Computed values

formula  space group  system  method  remark  computed energy band gap [eV]  lab value
strontium aluminum arsenide Sr3Al2As4  C2/c  -  r2SCAN meta-GGA  -  1.55  -
Cu5In  P-6m2  -  optB86b-vdW  -  0.00  -
Al4As2NP  I-4  -  vdW-DF3-opt2  -  0.89  -
Ta2V3Cu  R-3m  -  HSE06 hybrid DFT  -  0.00  -
GeHgS  P3m1  +2.4% biaxial strain parallel to (0001)  HSE06 hybrid DFT  -  0.76  -
VCo3Al2 intermetallic  P4/mmm  cell parameters taken from VCo3Ga2  PBEsol+SOC  -  0.00  -
sphalerite-type cadmium selenide  -  -  B3PW91  -  1.77  band gap 1.7 eV (zincblende, 300 K)
Cs3Au2I  Immm  -  DFT (PBEsol)  -  2.66  -
GaAlBP3  P3m1  at 16 GPa  HSE06 hybrid DFT  -  1.15  -
NbTa2Mo6  P-31m  -  MS1  -  0.00  -
Mg2PRb2Sb  P4mm  -  M06  -  2.34  -
O8Se3Te  Ama2  uniaxial strain ∥ [010]: -1%  DSH  -  5.82  -
Mn3MoRu2  P4/mmm  -  LAK  doubtful  0.00  -
InAlS2  C2/m  -  DFT-LDA  -  0.00  -
Sc2Sn  P63/mmc  -  MS0  -  0.00  -
lead silicide PbSi5  C2/m  +1.2% biaxial strain parallel to (001)  HSE06 hybrid DFT  -  0.64  -
S5SeSn2Zr  P3m1  -1.6% biaxial strain parallel to (0001)  sX-LDA  -  0.85  -
AlB2N3  Imm2  -1.5% uniaxial strain along [010]  HSE06 hybrid DFT  -  4.50  -
Ir2Ag3 intermetallic  R-3m  -  r2SCAN+rVV10  -  0.00  -
Hf2N2Se  P-3m1  -  WC  -  0.53  -
lead monoxide  P213  cell parameters taken from SnO  HSE06 hybrid DFT  -  3.05  unstrained PbO (P4/nmm): band gap 1.94 eV (300 K, optical absorption)
HfZrZnIn intermetallic  I4/mmm  -  rev-vdW-DF2  -  0.00  -
rutile SnO2  P42/mnm  -  GW (G0W0@PBEsol)  -  2.51  band gap 3.6 eV (300 K, optical)
zirconium silicide ZrSi7  Fm-3m  -  HSE06 hybrid DFT  -  0.00  -
VS  P-6m2  on the lattice of NbS  PBEsol+DMFT  -  0.00  -
TaRhPt  P63/mmc  on the lattice of TaRhCo  HSE06 hybrid DFT  -  0.00  -
InAl3P3Sb  Amm2  on the lattice of GaAl3P3Sb  r2SCAN meta-GGA  doubtful: the gap is so narrow that the bands may be crossed or inverted  0.06  -
sodium lithium phosphide NaLi2P  Fm-3m  -  HSE06 hybrid DFT  -  2.14  -
CsKLi4Rb2Te4  I4mm  +0.75% biaxial strain parallel to (001)  HLE16  -  3.66  -
Cd2Zn2STe2Se  Pm  -  r2SCAN+SOC  -  0.40  -
titanium rhodium germanide TiRhGe  P63/mmc  -  HSE06 hybrid DFT  -  0.00  -
Cd4S3Se2Sn  Imm2  -  HSE06 hybrid DFT  -  0.00  -